DFT results

NbPt4Se8Te2 (space group P3m1), at 2 GPa by r2SCAN+D3(BJ) -> ΔV/V_0 -5.307 %
Y2Pd3ZnSi4 (space group P-4m2, no. 115) by r2SCAN -> formation energy per atom -0.84 eV/atom
hexagonal tungsten carbide by LDA -> V/N 10.1 Å3/atom [experiment: volume = 10.32 Å³/atom (diffraction)]
CuFeBr2I2 (space group P1, no. 1) by r2SCAN+rVV10 (remark: doubtful: it includes the strain energy of another functional's geometry) -> formation energy per atom -0.68 eV/atom